L12 CuNi3 by SevenNet-0 (machine-learned potential) => volume 11.0 Å³ per atom
Ca3LaGe8 (space group P-4m2), +0.5% equibiaxial strain in (100) by PET-OMAD-S (machine-learned potential) => volume 23.0 Å³ per atom
Cd6S3Se2Te (space group Cm), under uniaxial strain of -0.5% in the [100] direction by PET-OMat-S (machine-learned potential) => volume 28.9 Å³ per atom
ZnGeN2 (space group P-6m2), P = 0.5 GPa by vdW-DF-cx => volume 12.5 Å³ per atom [experimental value: ZnGeN2 (Pna21) at ambient pressure: volume 11.40 Å³/atom (diffraction)]
LiFeHf2O6 (space group Pmm2), at 8 GPa by PBEsol => volume 11.3 Å³ per atom
fcc Mo by PBE => volume 16.0 Å³ per atom [experimental value: Mo (Im-3m): volume 15.58 Å³/atom (diffraction)]
CuZr (space group Cm), +1.6% uniaxial strain along [100] by PBEsol => volume 16.9 Å³ per atom
PbCaHf2O6 (space group P4/mmm), P = 6 GPa by PBEsol => volume 13.2 Å³ per atom
BaAl2ZrO6 (space group R32) by MACE-MPA-0+D3(BJ) (machine-learned potential) => volume 11.0 Å³ per atom
V4C3Si (space group P6_3/mmc) by r²SCAN => volume 10.1 Å³ per atom
CuCdScO3 (space group P3m1) by PBEsol => volume 11.6 Å³ per atom
HfZrSi2O8 (space group I-4m2) by PBEsol => volume 10.8 Å³ per atom
TiW (space group Cmmm), +1.6% equibiaxial strain in (010) by EAM (force field) => volume 17.1 Å³ per atom
CsSc3Au2Te6 (space group C2/m), under uniaxial strain of -1.5% in the [010] direction by SevenNet-0 (machine-learned potential) => volume 31.2 Å³ per atom
WMo3Te8 (space group Imm2), +1% uniaxial strain along [100] by rev-vdW-DF2 => volume 25.5 Å³ per atom
Sc7AlN8 (space group P2/m) by PBE => volume 11.2 Å³ per atom
HfTaN2 (space group P-6m2), under uniaxial strain of +1.5% in the [0001] direction by PBEsol => volume 10.9 Å³ per atom
Ni3Si (space group Pm-3m) by PBEsol => volume 10.4 Å³ per atom
MgZn5O6 (space group P3m1), under uniaxial strain of +1.5% in the [1-100] direction by PET-OMat-S+D3(BJ) (machine-learned potential) => volume 12.1 Å³ per atom
Ag2CuAl (space group P-6m2), P = 4 GPa by LDA => volume 14.3 Å³ per atom
Pb5STe4 (space group I4/mmm) by PBEsol => volume 32.0 Å³ per atom
B20 CoSi (space group P213), -1% biaxial strain in the (001) plane by GFN1-xTB (tight binding) => volume 11.4 Å³ per atom
Ti3W9Al4 (space group C2), +1.6% biaxial strain in the (001) plane by PBE => volume 16.1 Å³ per atom
CdGeN2 (space group P2_1/c) by SevenNet-0 (machine-learned potential) => volume 14.5 Å³ per atom